Calculated properties

Q: What does hybrid DFT (HSE06) give for Tl3NbSe4 (I-43m)?
A: The computed smallest direct gap is 2.868 eV.

Task: estimate the HSE06@PBE result for In3Al3P5As (Pmm2).
Answer: computed smallest direct gap 1.925 eV

Q: What does DFT-PBE give for BaAg2ZrTe4 (Cmm2, #35)?
A: The computed smallest direct gap is 1.537 eV.

Measurements on GaAl3N4 (alloy, P63mc) find a band gap of 5.2 eV (film, doped, 295 K, photoluminescence).
Task: estimate the HSE06@PBE result for GaAl3N4 (P3m1, #156) (-1.5% biaxial strain in the (0001) plane, other dimensions held).
Answer: computed smallest direct gap 4.889 eV

Task: estimate the DFT-PBEsol result for Li7Ag2N3 (R-3m, #166).
Answer: computed smallest direct gap 1.123 eV

Task: estimate the HSE06@PBE result for Cd3ZnS4 (P3m1, #156).
Answer: computed smallest direct gap 2.357 eV

Q: What does hybrid DFT (HSE06) give for Sc2GaAlN4 (P4/mmm, #123)?
A: The computed smallest direct gap is 1.931 eV.

Task: estimate the HSE06@PBE result for InAlSb2 (R3m, #160) (at 1 GPa).
Answer: computed smallest direct gap 0.934 eV